DFT results

1. rhombohedral Cd1 Hg1 S1 Se1 (space group R3m), (112̄0) surface plane, 6.4 Å film: HSE03 ionization energy 6.00 eV
2. trigonal Cd1 S2 Se1 Zn2 (space group P3m1): r2SCAN meta-GGA volume 22.4 Å³/atom
3. tetragonal cobalt nickel silicide CoNiSi₄ (space group P4/mmm), (101) surface plane, 6.2 Å film: DFT-LDA (remark: doubtful: it includes the strain energy of another functional's geometry) surface energy 1.57 J/m2
4. rhombohedral calcium hafnium arsenide CaHfAs₂ (space group R3̄m), tungsten incorporated on the hafnium sublattice (W_Hf), under -0.5% of biaxial strain in the (0001) plane ({111} on the underlying cubic axes), 1 in 7: DFT (PBEsol) lattice constant a 3.868 Å, lattice constant c 20.14 Å, mean distance from the doped site to its 6 nearest neighbours 2.618 Å, change in volume per atom -0.564 %
5. hexagonal S1 Se1 Ti1 (space group P6₃mc), sheet, 1 layer: DFT-LDA electron affinity 5.99 eV
6. rhombohedral indium gallium aluminum oxide InGa₂AlO₆ (space group R3), cadmium incorporated on the indium sublattice (Cd_In), 1 in 4: DFT-LDA net spin moment of the cell 1 μB, largest spin moment on one atom 0.098 μB
7. tetragonal strontium titanium trioxide (space group I4/mcm), (100) surface plane, 8.2 Å film: DFT (PBE) computed band gap 2.49 eV; vs measured: bulk SrTiO3 (perovskite, I4/mcm): band gap = 3.22 eV (single crystal, 8 K, photoluminescence)
8. B2 NiGa (space group Pm3̄m), lithium incorporated on the nickel sublattice (Li_Ni), 1 in 16: DFT (PBE) density of states within about 0.4 eV of the Fermi level 0.459 states/eV per atom